- O₄SiTi in Cmmm, orthorhombic: SCAN directional harmonic mean hole mass ⟨1/m_h*⟩⁻¹ 1.774 m₀
- SnSiC2 in P3m1, +2.4% biaxial strain in the (0001) plane: DFT (r2SCAN) conduction-band effective mass 0.38 m₀
- BiO₂ in P4₂/mnm, tetragonal, under 2 GPa: DFT (r2SCAN) electronic DOS in a window of about ±0.2 eV centered on the Fermi energy 0.353 states/eV per atom
- CrMnS₂ in Imm2, orthorhombic: MACE-MPA-0 (machine-learned potential) ΔH_f -0.50 eV atom⁻¹
- CaZnPI in R3m: PET-MAD-S 1.6+D3(BJ) (machine-learned potential) (remark: doubtful: it relaxed to a cell whose proportions differ from the given one's by over 8%) Hill shear modulus 12.28 GPa, VRH Young's modulus 32.90 GPa, elastic modulus C11 107.3 GPa, elastic modulus C12 24.49 GPa, elastic modulus C13 8.85 GPa, elastic modulus C33 43.79 GPa
- O₄SiSn in I4₁md, tetragonal, under biaxial strain of -2.4% in the (001) plane: HSE06@PBE calculated minimum direct energy gap 4.616 eV
- Bi₂GaInO₆ in P6̄m2, hexagonal: rSCAN conduction-band effective mass 0.40 m₀
- GeNi₄Si₃ in Pm, monoclinic, under biaxial strain of -3.6% in the (010) plane: DFT (r2SCAN) (remark: doubtful) E_strain 18.23 meV atom⁻¹
- PtSe2, sheet: CHGNet 0.3.0 (machine-learned potential) (remark: without LO-TO splitting) highest-frequency Γ mode without LO–TO splitting 161 cm⁻¹
- C₆Ta₄WZr in P3m1, trigonal: PET-OMAD-S (machine-learned potential) bulk modulus B 299 GPa
- Ge₄Nd₂Ni₃Si in Ibam, orthorhombic: DFT (PBE) (remark: 4f levels left out) calculated k-mesh bandgap (can be wider than the actual bandgap, values under 0.1 eV given as 0) 0.00 eV
- SnTe₂Zn, free-standing 2D crystal, biaxially strained in plane by +1.5%: PET-MAD-S 1.6 (machine-learned potential) frequency of the lowest Γ-point optical mode (negative values denote imaginary frequencies) 26.17 cm⁻¹
- BaSrTi2O6 in P4/mmm: DFT (PBEsol) average volume per atom 12.2 Å^3/atom
- Cd₄Se₃Te₃Zn₂ in Cm, monoclinic: GLLB-SC conduction-band effective mass 0.09 m₀
- 10H-SiC in P3m1, -3.6% uniaxial strain along [0001]: EDIP (force field) E_strain 17.36 meV atom⁻¹, σ (uniaxial, tension positive) -14.76 GPa
- N₃NbTa₂ in P6̄2m, hexagonal, +3% axial strain along [0001] at fixed cross-section: DFT (PBEsol) average nearest-neighbor distance 2.085 angstrom, minimum first-shell distance around Ta 2.034 angstrom, distance from tantalum to the furthest atom in its first coordination sphere 2.178 angstrom
- CdTe₂Zn in P3m1, trigonal, under biaxial strain of +0.75% in the (0001) plane: PBEsol+D3 frequency of the lowest Γ-point optical mode (negative values denote imaginary frequencies) 28.05 cm⁻¹
- CaPb₂Sb₂ in P3̄m1, trigonal: PET-MAD-S 1.6 (machine-learned potential) frequency of the lowest Γ-point optical mode (negative values denote imaginary frequencies) 44.12 cm⁻¹
- HfSi₂Ta in Pmmm, orthorhombic: AM05 (remark: doubtful: it includes the strain energy of another functional's geometry) ΔH_f -0.44 eV atom⁻¹
- MoS₂Se₂W in P6̄m2, hexagonal: PBE+D3(BJ) calculated minimum direct energy gap 1.181 eV [expt.: MoS2Se2W (alloy, P63/mmc): optical gap 1.74 eV (nanostructure, UV-Vis absorbance)]
- Al₂S₃ in R3̄c, rhombohedral, under biaxial strain of +1.5% in the (0001) plane: revPBE calculated band gap E_g 2.58 eV [expt.: unstrained Al2S3 (wurtzite): band gap 4.1 eV (298 K)]
- GeO₄Zn₃ in R3m, rhombohedral: DFT (LDA) calculated minimum direct energy gap 0.630 eV
- Ag₄Au in Ccce, orthorhombic: MACE-MPA-0 (machine-learned potential) ΔH_f 0.16 eV atom⁻¹
- NbP₂Ta in Pmm2, orthorhombic: PET-OMAD-S (machine-learned potential) Hill shear modulus 106.2 GPa, VRH Young's modulus 267.6 GPa, isotropic Poisson ratio (VRH) 0.260, speed of sound (longitudinal, polycrystalline) 6.031 km/s, aggregate shear-wave velocity V_S 3.434 km/s, Debye temperature from elastic wave velocities 455.9 K